When Pd2AgSn in #225 is calculated with LDA, the D(E) averaged from about 0.4 eV below to about 0.4 eV above E_F is 0.399 states/eV per atom.
When cubic Laves phase TiCr2 is calculated with r²SCAN, the D(E) averaged from about 0.4 eV below to about 0.4 eV above E_F is 0.583 states/eV per atom, the Hill shear modulus is 79.30 GPa, the Young's modulus E in the Hill approximation is 211.6 GPa, the elastic stiffness coefficient c11 is 304.2 GPa, the elastic stiffness coefficient c12 is 166.9 GPa and the elastic stiffness coefficient c44 is 87.30 GPa.
We ran v2-sregTM on V4MnCrAl2 in P-4m2 (1 + 1 superlattice) and found that its D(E) averaged from about 0.4 eV below to about 0.4 eV above E_F is 1.129 states/eV per atom.
When Ni2Pd3Au in Cmmm is calculated with GAM, the D(E) averaged from about 0.4 eV below to about 0.4 eV above E_F is 1.380 states/eV per atom, the spin polarization near the Fermi level is -67.60 % and the maximum site-projected spin moment is 0.829 μ_B.
When NdPt2Si2 in #139 is calculated with mBEEF, the D(E) averaged from about 0.4 eV below to about 0.4 eV above E_F is 1.112 states/eV per atom, the spin polarization near the Fermi level is 45.84 % and the maximum site-projected spin moment is 3.065 μ_B.
We ran LDA on AgCu2I4 in #111 and found that its D(E) averaged from about 0.4 eV below to about 0.4 eV above E_F is 0.776 states/eV per atom.
We ran LDA on MnCo3 in #123 and found that its D(E) averaged from about 0.4 eV below to about 0.4 eV above E_F is 1.511 states/eV per atom, its spin polarization near the Fermi level is -23.28 % and its maximum site-projected spin moment is 2.599 μ_B. In experiments on Co0.75Mn0.25 (alloy, Fm-3m), the ordered moment is 0.6 μB (for Co, average moment).
We ran WC on Co2LiGe in Fm-3m (remark: doubtful: the average over energy may be far from the value at the Fermi level itself, and can even change the other way) and found that its D(E) averaged from about 0.4 eV below to about 0.4 eV above E_F is 0.879 states/eV per atom.
We ran optB88-vdW on AlB2-type YB2 in P6/mmm and found that its D(E) averaged from about 0.4 eV below to about 0.4 eV above E_F is 0.335 states/eV per atom.
When CoNi2InSb in P-6m2 is calculated with r²SCAN, the D(E) averaged from about 0.4 eV below to about 0.4 eV above E_F is 0.782 states/eV per atom.
We ran WC on B2 MoW in #221 (periodic 1/1 multilayer) and found that its D(E) averaged from about 0.4 eV below to about 0.4 eV above E_F is 0.540 states/eV per atom, its Hill shear modulus is 144.5 GPa, its Young's modulus E in the Hill approximation is 374.9 GPa, its isotropic Poisson ratio (VRH) is 0.297, its polycrystalline P-wave velocity is 5.811 km/s and its transverse wave speed c_T in a polycrystalline solid is 3.120 km/s.
We ran HLE17 on Ca2Rh2SiGeN2 in P21/m (2 + 2 superlattice) and found that its D(E) averaged from about 0.4 eV below to about 0.4 eV above E_F is 0.212 states/eV per atom.
When HfNb2N in P4/nmm is calculated with r2SCAN+SOC, the D(E) averaged from about 0.4 eV below to about 0.4 eV above E_F is 0.791 states/eV per atom.
We ran HSE06 on CuRuAl2 in #123 (periodic 1/1 multilayer) and found that its D(E) averaged from about 0.4 eV below to about 0.4 eV above E_F is 0.209 states/eV per atom.
When ZrTaNbMoS8 in #6 (periodic 2/2 multilayer) is calculated with r2SCAN+D3(BJ), the D(E) averaged from about 0.4 eV below to about 0.4 eV above E_F is 0.504 states/eV per atom and the maximum site-projected spin moment is 0.000 μ_B.
We ran r²SCAN on CdZn2BiSb in #156 (periodic 1/1 multilayer) and found that its D(E) averaged from about 0.4 eV below to about 0.4 eV above E_F is 0.277 states/eV per atom.
We ran r²SCAN on GdAl2 in #191 and found that its D(E) averaged from about 0.4 eV below to about 0.4 eV above E_F is 0.416 states/eV per atom, its spin polarization near the Fermi level is -20.12 % and its maximum site-projected spin moment is 6.883 μ_B.
We ran PBEsol on Y2AuPb in P21/m and found that its D(E) averaged from about 0.4 eV below to about 0.4 eV above E_F is 0.803 states/eV per atom.
We ran SOGGA on VMoB3 in #38 (periodic 1/1 multilayer) and found that its D(E) averaged from about 0.4 eV below to about 0.4 eV above E_F is 0.384 states/eV per atom.
We ran PBEsol+U on CsTmO2 in R-3m and found that its D(E) averaged from about 0.4 eV below to about 0.4 eV above E_F is 0.649 states/eV per atom, its spin polarization near the Fermi level is -94.88 % and its maximum site-projected spin moment is 1.787 μ_B.
When PdPtSi in #129 is calculated with r2SCAN+rVV10, the D(E) averaged from about 0.4 eV below to about 0.4 eV above E_F is 0.207 states/eV per atom.
When LuScMn2Ru2Si2Ge2 in #21 (periodic 1/1 multilayer) is calculated with vdW-DF2, the D(E) averaged from about 0.4 eV below to about 0.4 eV above E_F is 0.482 states/eV per atom, the spin polarization near the Fermi level is 1.10 % and the maximum site-projected spin moment is 2.644 μ_B.
We ran PBEsol on CoGe in #62 and found that its D(E) averaged from about 0.4 eV below to about 0.4 eV above E_F is 0.834 states/eV per atom.
When Y2RuZnC in #123 is calculated with LDA, the D(E) averaged from about 0.4 eV below to about 0.4 eV above E_F is 0.401 states/eV per atom.